cinnabar HgTe | PBEsol | G_VRH 14.95 GPa | Hill-averaged Young's modulus 38.75 GPa | second-order elastic constant C11 48.10 GPa | second-order elastic constant C12 16.48 GPa | second-order elastic constant C13 25.84 GPa | second-order elastic constant C33 56.35 GPa; vs experiment: HgTe (F-43m): shear modulus 14.7 GPa, Young's modulus 39.4 GPa (290 K, Hill average from single-crystal stiffnesses)
wurtzite CdO | PBEsol (remark: doubtful) | G_VRH 16.16 GPa | Hill-averaged Young's modulus 46.06 GPa | second-order elastic constant C11 136.8 GPa | second-order elastic constant C12 105.5 GPa | second-order elastic constant C13 90.74 GPa | second-order elastic constant C33 103.8 GPa
ZnTe (F-43m, no. 216) | PBE | G_VRH 22.84 GPa | Hill-averaged Young's modulus 58.41 GPa | second-order elastic constant C11 64.05 GPa | second-order elastic constant C12 34.04 GPa | second-order elastic constant C44 30.26 GPa; vs experiment: shear modulus 23.5 GPa, Young's modulus 61.1 GPa, C11 71.1 GPa (298 K), C12 40.8 GPa (zincblende, 298 K), C44 31.2 GPa (cubic)
Sr2NbZrO6 (P4/mmm, no. 123) | MACE-MPA-0 (machine-learned potential) | G_VRH 76.87 GPa | Hill-averaged Young's modulus 198.4 GPa | second-order elastic constant C11 254.7 GPa | second-order elastic constant C12 137.1 GPa | second-order elastic constant C13 81.04 GPa | second-order elastic constant C33 314.0 GPa
SbScSeTe2 (R3m, no. 160) | LDA | G_VRH 29.09 GPa | Hill-averaged Young's modulus 72.03 GPa | second-order elastic constant C11 90.33 GPa | second-order elastic constant C12 25.16 GPa | second-order elastic constant C13 28.18 GPa | second-order elastic constant C33 70.76 GPa
TiNb2CN2 (I4mm) | PET-OMat-S (machine-learned potential) | G_VRH 152.3 GPa | Hill-averaged Young's modulus 385.3 GPa | second-order elastic constant C11 488.2 GPa | second-order elastic constant C12 231.2 GPa | second-order elastic constant C13 127.2 GPa | second-order elastic constant C33 514.5 GPa
Pb3CGe2 (Cm, no. 8) | PET-MAD-S 1.6 (machine-learned potential) | G_VRH 20.88 GPa | Hill-averaged Young's modulus 55.18 GPa | Poisson's ratio νH in the Hill approximation 0.321 | polycrystalline longitudinal sound velocity 3.168 km s⁻¹ | polycrystalline shear wave velocity 1.626 km s⁻¹ | Debye temperature (elastic) 180.1 K
V2Ni (Fm-3m, no. 225) | MEAM (force field) | G_VRH 21.43 GPa | Hill-averaged Young's modulus 61.32 GPa | second-order elastic constant C11 155.4 GPa | second-order elastic constant C12 143.7 GPa | second-order elastic constant C44 47.02 GPa